{"formula": "WGeSi2O8", "sg": "P3", "xc": "r2SCAN", "volumetric mass density [g cm⁻³]": 3.405, "average nearest-neighbour interatomic distance [Å]": 1.650, "a [Å]": 5.165, "lattice constant c [Å]": 9.301, "average distance from the W site to its 4 nearest neighbors [Å]": 1.908}
{"formula": "Mg₅Ir₆Al intermetallic", "sg": "Immm", "xc": "r2SCAN", "volumetric mass density [g cm⁻³]": 12.44, "average nearest-neighbour interatomic distance [Å]": 2.624, "a [Å]": 4.334, "lattice constant b [Å]": 6.173, "lattice constant c [Å]": 12.99, "average first-shell bond length around the Ir site [Å]": 2.792}
{"formula": "vanadium chromium germanide (V₆CrGe)", "sg": "Pm3̄", "case": "-1.2% uniaxial deformation along [001]", "xc": "r2SCAN", "volumetric mass density [g cm⁻³]": 6.887, "average nearest-neighbour interatomic distance [Å]": 2.359, "shortest V nearest-neighbour distance [Å]": 2.250, "d_max from V to its first coordination shell [Å]": 2.886, "average Poisson strain [%]": 0.340}
{"formula": "Cu3Au-type PtCu₃", "case": "biaxially strained by +1% in the (110) plane", "xc": "r2SCAN", "volumetric mass density [g cm⁻³]": 12.67, "average nearest-neighbour interatomic distance [Å]": 2.581, "shortest Pt nearest-neighbour distance [Å]": 2.581, "d_max from Pt to its first coordination shell [Å]": 2.632, "out-of-plane strain normal to (110) [%]": -0.930}
{"formula": "BaMgZnGa2", "sg": "C2", "xc": "r2SCAN", "volumetric mass density [g cm⁻³]": 5.136, "average nearest-neighbour interatomic distance [Å]": 2.812, "a [Å]": 6.508, "lattice constant b [Å]": 19.53, "lattice constant c [Å]": 6.462, "lattice angle β of the conventional cell [deg]": 120.0}
{"formula": "Hf₄Ru₅Ga intermetallic", "sg": "P4/mmm", "xc": "r2SCAN", "volumetric mass density [g cm⁻³]": 13.21, "average nearest-neighbour interatomic distance [Å]": 2.740, "a [Å]": 3.208, "lattice constant c [Å]": 15.75, "average distance from the Ga site to its 14 nearest neighbors [Å]": 2.874}
{"formula": "YTaN2O", "sg": "C2/m", "xc": "PBEsol", "volumetric mass density [g cm⁻³]": 8.585, "average nearest-neighbour interatomic distance [Å]": 2.090, "a [Å]": 7.712, "lattice constant b [Å]": 7.804, "lattice constant c [Å]": 5.568, "lattice angle β of the conventional cell [deg]": 133.6}
{"formula": "MnAgCuAl intermetallic", "sg": "F4̄3m", "case": "biaxially strained by +2% in the (001) plane", "xc": "PBEsol", "volumetric mass density [g cm⁻³]": 7.437, "average nearest-neighbour interatomic distance [Å]": 2.640, "shortest Ag nearest-neighbour distance [Å]": 2.640, "d_max from Ag to its first coordination shell [Å]": 2.640, "out-of-plane strain normal to (001) [%]": -3.444}
{"formula": "Cd2Bi2O7", "sg": "C2/m", "xc": "r2SCAN", "volumetric mass density [g cm⁻³]": 6.846, "average nearest-neighbour interatomic distance [Å]": 2.057, "a [Å]": 7.099, "lattice constant b [Å]": 9.451, "lattice constant c [Å]": 5.514, "lattice angle β of the conventional cell [deg]": 98.17}
{"formula": "VW₂ intermetallic", "sg": "I4/mmm", "xc": "r2SCAN", "volumetric mass density [g cm⁻³]": 15.47, "average nearest-neighbour interatomic distance [Å]": 2.679, "a [Å]": 3.109, "lattice constant c [Å]": 9.298, "average distance from the W site to its 14 nearest neighbors [Å]": 2.870}
{"formula": "rubidium chromium sulfide (RbCrS₂)", "sg": "C2/c", "xc": "r2SCAN", "volumetric mass density [g cm⁻³]": 2.995, "average nearest-neighbour interatomic distance [Å]": 2.548, "a [Å]": 7.217, "lattice constant b [Å]": 11.69, "lattice constant c [Å]": 5.768, "lattice angle β of the conventional cell [deg]": 113.2}
{"formula": "Ag₂HfSeO₆", "sg": "R3", "xc": "HSE06", "volumetric mass density [g cm⁻³]": 7.162, "average nearest-neighbour interatomic distance [Å]": 1.944, "a [Å]": 5.265, "lattice constant c [Å]": 16.49, "average distance from the Se site to its 6 nearest neighbors [Å]": 1.805}
{"formula": "Sc4BiSe3", "sg": "P2/c", "xc": "r2SCAN", "volumetric mass density [g cm⁻³]": 5.898, "average nearest-neighbour interatomic distance [Å]": 2.726, "a [Å]": 6.884, "lattice constant b [Å]": 7.921, "lattice constant c [Å]": 6.849, "lattice angle β of the conventional cell [deg]": 109.4}
{"formula": "gallium tin oxide (GaSnO₃)", "sg": "P3̄1m", "xc": "r2SCAN", "volumetric mass density [g cm⁻³]": 5.315, "average nearest-neighbour interatomic distance [Å]": 1.979, "a [Å]": 5.122, "lattice constant c [Å]": 6.503, "average distance from the Ga site to its 6 nearest neighbors [Å]": 1.978}
{"formula": "ZnTlN₃O₆", "sg": "R3", "xc": "HSE06", "volumetric mass density [g cm⁻³]": 4.705, "average nearest-neighbour interatomic distance [Å]": 1.484, "a [Å]": 7.526, "lattice constant c [Å]": 8.802, "average distance from the Zn site to its 9 nearest neighbors [Å]": 2.467}
{"formula": "Si₄H₁₁NO₂Te", "sg": "Pmn2₁", "xc": "r²SCAN+D3(BJ)", "volumetric mass density [g cm⁻³]": 1.880, "average nearest-neighbour interatomic distance [Å]": 1.506, "a [Å]": 8.178, "lattice constant b [Å]": 10.37, "lattice constant c [Å]": 6.188, "average distance from the Si site to its 3 nearest neighbors [Å]": 1.695}
{"formula": "Ga₆Al₂As₅Sb₃", "sg": "R3m", "xc": "r2SCAN", "volumetric mass density [g cm⁻³]": 4.991, "average nearest-neighbour interatomic distance [Å]": 2.493, "a [Å]": 4.146, "lattice constant c [Å]": 81.28, "average distance from the As site to its 4 nearest neighbors [Å]": 2.501}
{"formula": "CeCO", "sg": "C2/m", "xc": "PBEsol", "volumetric mass density [g cm⁻³]": 6.486, "average nearest-neighbour interatomic distance [Å]": 1.980, "a [Å]": 6.744, "lattice constant b [Å]": 3.817, "lattice constant c [Å]": 6.742, "lattice angle β of the conventional cell [deg]": 97.22}
{"formula": "Ba₂IrNiCd₄ intermetallic", "sg": "Amm2", "xc": "PBEsol", "volumetric mass density [g cm⁻³]": 8.319, "average nearest-neighbour interatomic distance [Å]": 2.810, "a [Å]": 8.029, "lattice constant b [Å]": 4.401, "lattice constant c [Å]": 11.02, "average distance from the Ni site to its 6 nearest neighbors [Å]": 2.726}
{"formula": "C16H24F4CuN2", "sg": "C2", "xc": "HSE06+D3", "volumetric mass density [g cm⁻³]": 1.548, "average nearest-neighbour interatomic distance [Å]": 1.157, "a [Å]": 9.724, "lattice constant b [Å]": 6.355, "lattice constant c [Å]": 13.36, "lattice angle β of the conventional cell [deg]": 94.14}
{"formula": "Cu₂Pt intermetallic", "sg": "P3̄m1", "xc": "PBEsol", "volumetric mass density [g cm⁻³]": 13.89, "average nearest-neighbour interatomic distance [Å]": 2.543, "a [Å]": 2.659, "lattice constant c [Å]": 6.287, "average distance from the Cu site to its 12 nearest neighbors [Å]": 2.615}
{"formula": "Hf₃Si₄C₇", "sg": "R3m", "xc": "r2SCAN", "volumetric mass density [g cm⁻³]": 6.862, "average nearest-neighbour interatomic distance [Å]": 1.960, "a [Å]": 3.262, "lattice constant c [Å]": 57.67, "average distance from the Hf site to its 4 nearest neighbors [Å]": 2.116}
{"formula": "ordered Sn₀.₅Ge₁.₅C₃", "sg": "Imm2", "xc": "r2SCAN", "volumetric mass density [g cm⁻³]": 5.901, "average nearest-neighbour interatomic distance [Å]": 1.845, "a [Å]": 2.796, "lattice constant b [Å]": 2.831, "lattice constant c [Å]": 29.06, "average distance from the C site to its 4 nearest neighbors [Å]": 1.746}
{"formula": "Ta2CoMo6", "sg": "C2/m", "xc": "r2SCAN", "volumetric mass density [g cm⁻³]": 11.70, "average nearest-neighbour interatomic distance [Å]": 2.696, "a [Å]": 13.15, "lattice constant b [Å]": 4.464, "lattice constant c [Å]": 5.189, "lattice angle β of the conventional cell [deg]": 111.7}
{"formula": "GeTl2S4", "sg": "C2/m", "xc": "r2SCAN", "volumetric mass density [g cm⁻³]": 6.146, "average nearest-neighbour interatomic distance [Å]": 2.584, "a [Å]": 13.37, "lattice constant b [Å]": 4.004, "lattice constant c [Å]": 6.670, "lattice angle β of the conventional cell [deg]": 112.7}
{"formula": "CrIr intermetallic", "sg": "P4/mmm", "xc": "r2SCAN", "remark": "doubtful: a missing or small moment may come from starting with too little spin, or none", "volumetric mass density [g cm⁻³]": 15.73, "average nearest-neighbour interatomic distance [Å]": 2.620, "a [Å]": 2.655, "lattice constant c [Å]": 3.656, "average distance from the Cr site to its 12 nearest neighbors [Å]": 2.632}
{"formula": "Sr₄Cd₃Ga intermetallic", "sg": "Pmm2", "xc": "r2SCAN", "volumetric mass density [g cm⁻³]": 4.604, "average nearest-neighbour interatomic distance [Å]": 3.195, "a [Å]": 4.434, "lattice constant b [Å]": 4.958, "lattice constant c [Å]": 12.43, "average distance from the Cd site to its 2 nearest neighbors [Å]": 2.976}
{"formula": "ordered Zn₀.₂₅Cd₀.₇₅S", "sg": "I4̄2m", "xc": "HSE06", "volumetric mass density [g cm⁻³]": 4.589, "average nearest-neighbour interatomic distance [Å]": 2.432, "a [Å]": 5.775, "lattice constant c [Å]": 11.52, "average distance from the Zn site to its 4 nearest neighbors [Å]": 2.363}
{"formula": "PbZrO3", "sg": "Amm2", "measured": "a = 4.134, b = 5.89, c = 5.897 Å (diffraction, on the paper's own axes); PbZrO3 (Pbam): density = 8.3 g/cm³", "xc": "r2SCAN", "volumetric mass density [g cm⁻³]": 7.832, "average nearest-neighbour interatomic distance [Å]": 2.101, "a [Å]": 4.138, "lattice constant b [Å]": 5.895, "lattice constant c [Å]": 6.022, "average distance from the Zr site to its 6 nearest neighbors [Å]": 2.110}
{"formula": "Ni₂AgCuSn₄ intermetallic", "sg": "P3̄m1", "xc": "r2SCAN", "volumetric mass density [g cm⁻³]": 8.466, "average nearest-neighbour interatomic distance [Å]": 2.588, "a [Å]": 4.059, "lattice constant c [Å]": 10.50, "average distance from the Ag site to its 8 nearest neighbors [Å]": 2.825}
{"formula": "silver indium tin antimonide (Ag₄InSn₂Sb)", "sg": "I4/mmm", "xc": "r2SCAN", "volumetric mass density [g cm⁻³]": 7.954, "average nearest-neighbour interatomic distance [Å]": 2.848, "a [Å]": 5.743, "lattice constant c [Å]": 11.46, "average distance from the Ag site to its 6 nearest neighbors [Å]": 2.870}
{"formula": "ordered AlSe₀.₅S₀.₅", "sg": "P2₁/m", "xc": "r²SCAN+D3(BJ)", "volumetric mass density [g cm⁻³]": 2.933, "average nearest-neighbour interatomic distance [Å]": 2.344, "a [Å]": 6.331, "lattice constant b [Å]": 3.659, "lattice constant c [Å]": 8.353, "lattice angle β of the conventional cell [deg]": 105.0}